{"compound": "Ca3Ga3TaSi2O14", "space_group": "P321", "observed": "C33 225.1 GPa (impedance and pulse-echo), C44 39.02 GPa (4.2 K, ultrasonic pulse-echo), C66 44.2 GPa (langasite type, single crystal, 298 K, resonance-antiresonance)", "method": "revPBE+D3", "stiffness matrix element C33 [GPa]": 214, "stiffness matrix element C44 [GPa]": 31.7, "stiffness matrix element C66 [GPa]": 38.0}
{"compound": "rocksalt sodium fluoride", "space_group": "Fm-3m, no. 225", "observed": "C44 28.1 GPa (295 K)", "method": "r2SCAN0", "stiffness matrix element C33 [GPa]": 124, "stiffness matrix element C44 [GPa]": 30.1, "stiffness matrix element C66 [GPa]": 30.1}
{"compound": "KSb", "space_group": "P2₁/c, no. 14", "observed": "volume 37.39 Å³/atom (diffraction)", "method": "MS2", "V/N [Å³ per atom]": 38.5}
{"compound": "calcite-type vanadium borate", "space_group": "R-3c, no. 167", "observed": "volume 8.64 Å³/atom (diffraction)", "method": "B3LYP", "V/N [Å³ per atom]": 9.2}
{"compound": "Ag₈SiS₆", "space_group": "Pna2₁, no. 33", "method": "r2SCAN meta-GGA", "remark": "it relaxed far from the starting structure", "formation energy per atom [eV per atom]": -0.29}
{"compound": "Na2Ga2GeS6", "space_group": "Fdd2", "method": "r2SCAN+rVV10", "formation energy per atom [eV per atom]": -0.96}
{"compound": "lithium triniobate", "space_group": "P2₁/c, no. 14", "observed": "a = 7.456 Å (powder X-ray diffraction, on the paper's own axes)", "method": "DFT (PBE)", "unit-cell parameter a [angstrom]": 7.584, "lattice constant b [angstrom]": 5.065, "c-axis lattice parameter [angstrom]": 15.488, "crystallographic angle β [degrees]": 106.97}
{"compound": "orthorhombic lithium thioindate", "observed": "volume 22.43 Å³/atom (diffraction)", "method": "MS2", "V/N [Å³ per atom]": 22.7}